First-principles data

| crystal | space group | system | theory | remark | result | experimental value |
|---|---|---|---|---|---|---|
| ordered Ga0.5Al0.5N | No. 156 | uniaxial strain ∥ [0001]: +2% | GGA-PBEsol | - | static k value 9.6 | - |
| B1 rubidium bromide | - | - | GGA-PBEsol | - | static k value 5.3 | static permittivity 4.9 |
| ordered Ba0.5Ca0.5TiO3 | No. 123 | under 12 GPa pressure | GGA-PBE | - | conduction-band effective mass 0.56 m0 | - |
| ZrTiO4 | I-4m2 | -3% uniaxial strain along [001] | GGA-PBE | - | conduction-band effective mass 0.73 m0 | - |
| ordered GdGe0.5Si0.5 | No. 38 | +1.6% (001) biaxial strain, out-of-plane dimension fixed | PET-OMat-S (machine-learned potential) | - | E_strained − E_unstrained 6.554 meV atom⁻¹; average in-plane stress (σxx + σyy)/2 (tensile > 0) 2.661 GPa | - |
| Y2GaN3 | No. 139 | - | PBEsol0 | - | calculated direct band gap 2.469 eV | - |
| ordered Mg0.5Zn0.5Sc2O4 | No. 216 | - | rigid-ion Morse (force field) | - | mean atomic volume 11.9 Å³/atom | - |
| NbW | Cmme | - | GGA-PBE | - | enthalpy of formation -0.04 eV/atom | - |
| hcp Co | P63/mmc | +1.6% biaxial strain in the (0001) plane, other dimensions held | PET-OMat-S (machine-learned potential) | - | E_strained − E_unstrained 6.972 meV atom⁻¹; average in-plane stress (σxx + σyy)/2 (tensile > 0) 6.359 GPa | - |
| Ga2AlN3 | Immm | -3% uniaxial strain along [100], other dimensions held | GGA-PBEsol | - | wavenumber of the lowest-lying optical phonon at the Brillouin zone centre (negative if imaginary) 177.7 cm^-1; average electronic part of the relative permittivity 6.718 | - |
| lanthanum scandate | No. 156 | under 8 GPa pressure | mBJ | doubtful | conduction-band effective mass 1.58 m0 | - |
| InGaSe2 | P-3m1 | - | HSEsol | - | calculated band-gap energy 1.12 eV | - |